Computed values

When SnSr$_{3}$Se$_{2}$S$_{2}$ [Fmm2] is calculated with r2SCAN, without spin-orbit coupling, averaged at 300 K, the mean hole mass is 0.23 mₑ.

When bismuth arsenate [I4$_{1}$/amd] is calculated with r2SCAN meta-GGA, the highest vibration at Γ, without the longitudinal shift is 842 cm⁻¹, the strongest Raman line between 700 and 1400 cm⁻¹ is 842 cm⁻¹, the scattering efficiency of the strongest Raman line between 700 and 1400 cm⁻¹ is 534.9 10⁻⁹ per cm and steradian, the scattering efficiency of all the Raman lines between 700 and 1400 cm⁻¹, longitudinal ones aside is 950.9 10⁻⁹ per cm and steradian and the share of the strongest Raman line between 700 and 1400 cm⁻¹ in the spectrum's area is 39 %.

When half-Heusler PtLuSb [F-43m] is calculated with r2SCAN meta-GGA, the rise in the lattice thermal conductivity in r2SCAN at 300 K with one isotope of each element is 0.5 %.

We ran HSE06 hybrid DFT on NaLiB$_{2}$C$_{2}$N$_{2}$H$_{6}$ [P-3m1] and found that its calculated band gap is 6.37 eV.

When lithium dysprosium titanium oxide (LiDyTi$_{2}$O$_{6}$) [R3] is calculated with HSE06 hybrid DFT (remark: 4f levels left out), the calculated band gap is 4.79 eV.

We ran r2SCAN meta-GGA on cubic perovskite cesium magnesium chloride and found that its magnetic moment is 0.00 μB per atom.

We ran r2SCAN meta-GGA on magnesium metaphosphate [P4$_{3}$2$_{1}$2] and found that its formation energy is -2.55 eV per atom.

We ran GGA-PBE on lanthanum ruthenium silicide (LaRuSi) [I4$_{1}$md] and found that its magnetic moment is 0.00 μB per atom.

We ran r2SCAN+rVV10 on rubidium thiocyanate [P4/nmm] and found that its magnetic moment is 0.00 μB per atom.

We ran r2SCAN meta-GGA on HfGeTe [P4/nmm] and found that its resistivity at 300 K of a square wire 8 nm wide in r2SCAN is 34.0 μΩ cm.

When CaBr2O4 [C2/m] is calculated with r2SCAN meta-GGA, the volume is 15.9 Å³ per atom.

We ran r2SCAN, for the best-conducting or the mean polarisation on the Cs-Na-Au compound CsNaAu [Cmcm] and found that its photon energy at which transitions between bands give an ε2 of 1 for the best-conducting or the mean polarisation is 0.41 eV.

We ran r2SCAN meta-GGA on rubidium lead tin hydride (Rb$_{2}$PbSnH$_{2}$) [R3m] and found that its formation energy is -0.20 eV per atom.

We ran r2SCAN+D4 on Ga$_{6}$P$_{5}$SCl [Pmn2$_{1}$] (remark: or more) and found that its hole mass in the heaviest direction is 50 mₑ.

We ran r2SCAN meta-GGA on platinum indium antimonide (Pt$_{2}$InSb) [P-6m2] and found that its phonon-limited resistivity at 300 K is 9.9 μΩ cm.

When potassium titanium tungsten oxide (K$_{2}$TiWO$_{6}$) [Fm-3m] is calculated with r2SCAN+rVV10, the density is 5.69 g/cm³, the energy above competing phases is 2 meV/atom and the cohesive energy is 5.92 eV/atom.

We ran r2SCAN+rVV10 on magnesium hydroxyfluoride [Pnma] and found that its magnetic moment is 0.00 μB per atom.

We ran a calculation of effective masses (r2SCAN on HSE06's structure, without spin-orbit coupling) on silver palladium oxide (Ag$_{2}$PdO$_{2}$) [Immm] and found that its mean hole mass is 0.63 mₑ, its density-of-states mass of the electrons is 0.57 mₑ, its electron mass in the lightest direction is 0.43 mₑ, its electron mass in the heaviest direction is 0.74 mₑ, its electrons' distance to the next band at their edge is 2.09 eV and its density-of-states mass of the holes is 2.31 mₑ.

We ran r2SCAN meta-GGA on sodium tungsten sulfide (Na$_{2}$WS$_{4}$) [I-42m] (remark: without LO-TO splitting) and found that its highest zone-center phonon is 476 cm⁻¹.

We ran r2SCAN meta-GGA on zirconium nickel phosphide (ZrNiP) [Pnma] and found that its width of the hyperbolic range of photon energy is 0.00 eV, its chroma C* is 3, its lightness L* is 75, its redness a* is 1, its yellowness b* is 3 and its least plasma energy over polarisations is 2.30 eV.

In the lab, MoF3 (R-3c) shows a volume of 14.10 Å³/atom (diffraction). When molybdenum trifluoride [R-3c] is calculated with HSE06 hybrid DFT, the volume is 15.7 Å³ per atom.

When strontium gold germanide (SrAu$_{3}$Ge) [P4/nmm] is calculated with r2SCAN meta-GGA, the highest vibration at Γ, without the longitudinal shift is 228 cm⁻¹, the lowest optical vibration is 20 cm⁻¹ and the frequency of Sr in step with its own copies is 95 cm⁻¹.

When holmium gallium germanide (Ho$_{2}$GaGe$_{2}$) [P4/mbm] is calculated with a learned potential, Reuss's bound at 300 K, on a structure that the potential relaxed and DFT didn't, the Reuss bulk modulus at 300 K by a learned potential is 70.8 GPa.

We ran r2SCAN meta-GGA on BaSb$_{2}$O$_{4}$ [P2$_{1}$/m] and found that its electron effective mass is 1.51 electron masses.

We ran G₀W₀@r2SCAN on β-magnesium molybdate and found that its calculated excess of the least direct gap over the band gap by G0W0, before the exciton is 0.05 eV.

When the Mo-Tc compound Mo$_{3}$Tc [Fm-3m] (wavelength: 633, thickness: 10) is calculated with r2SCAN meta-GGA, the least plasma energy over polarisations is 7.98 eV, the reflectance at 633 nm is 48 %, the plasmonic quality −ε1/ε2 at 633 nm is 0.00, the lightness L* is 82, the redness a* is -8 and the yellowness b* is -4.

When Al$_{2}$Li$_{2}$Te$_{3}$Se [C2] (carriers: holes) is calculated with PBEsol, with the gap widened to HSE06's, the electronic permittivity with the gap widened to HSE06's is 5.3 and the static permittivity with the gap widened to HSE06's is 7.5.

When K4CdSb2 [R-3m] is calculated with r2SCAN+rVV10 (remark: without LO-TO splitting), the highest zone-center phonon is 223 cm⁻¹.

We ran r2SCAN+rVV10 on Ta$_{2}$BiTeSe$_{3}$ [R3m] and found that its volume is 24.2 Å³ per atom.

When Th$_{2}$BP [R-3m] is calculated with r2SCAN meta-GGA, the formation energy is -0.90 eV per atom.

We ran PBEsol, of the electrons alone, at long wavelengths on Sb$_{2}$SiO$_{5}$ [C2/c] and found that its refractive index is 1.952 and its birefringence is 0.292.

We ran r2SCAN meta-GGA on holmium chromium oxide (Ho$_{2}$CrO$_{6}$) [P2$_{1}$/m] (remark: 4f moments left out) and found that its magnetic moment is 0.00 μB per atom.